Calculated properties

Within GGA-PBEsol, AuLaSn [P6_3mc] is found to have a computed band gap of 0.00 eV.

BiSbSeTe2 [P2/m] (uniaxially strained by -1.5% along [010]) was studied in PET-OMAD-S+D3(BJ) (machine-learned potential), where its lowest optical phonon at the zone centre (negative if imaginary) equals 47.68 cm⁻¹.

La2PtSe [R-3m] was studied in DFT-LDA, where its volume equals 26.8 Å³ per atom.

HfNi2Si2 [I4/mmm] (at p = 10 GPa) was studied in r²SCAN, where its lattice constant a equals 3.656 Å, its lattice constant c equals 9.520 Å, its density equals 9.191 g/cm³, its mean distance to the nearest neighbour equals 2.336 Å, its shortest distance from Hf to its first shell of neighbours equals 2.821 Å and its longest distance from Hf to its first shell of neighbours equals 3.001 Å.

Within MACE-MPA-0 (machine-learned potential), InCrO2 [R-3m] (+0.5% biaxial strain in the (11-20) plane) is found to have a volume of 13.6 Å³ per atom.

Within r²SCAN, CoPt3Ru2V2 [Fmmm] is found to have a volume of 13.5 Å³ per atom.

Within r²SCAN+D4, Ag3Bi2O6Tl [C2/m] (remark: doubtful: the cell and its end members may not have kept one structure) is found to have an energy of mixing from AgTlO2 and AgBiO2 in the R-3m structure of -16.57 meV/atom.

Within r²SCAN+D3(BJ), BaGeO3 (barium germanate) [R-3] ((11-20) in-plane biaxial strain of +1%, no out-of-plane cell relaxation) is found to have a computed band gap of 3.94 eV.

ordered In0.2Al0.8P [R3m] was studied in Hartree-Fock, where its lowest optical phonon at the zone centre (negative if imaginary) equals 65.82 cm⁻¹.

Within r²SCAN, ordered Mg0.5Hg0.5Se [R3m] is found to have a lowest optical phonon at the zone centre (negative if imaginary) of 33.04 cm⁻¹ and a lattice thermal conductivity across the c axis at 300 K of 2.444 W/(m K).

β-lead monoxide [Pbcm] ((100) in-plane biaxial strain of +0.5%) was studied in MS-B86bl, where its computed smallest direct gap equals 2.421 eV. Experimentally, unstrained PbO (P4/nmm) has a smallest direct gap of 2.84 eV (300 K, optical absorption).

zinc-blende BeS [F-43m] (+1% biaxial strain in the (110) plane) was studied in sX-LDA (remark: without LO-TO splitting), where its highest zone-center phonon frequency equals 588 cm⁻¹.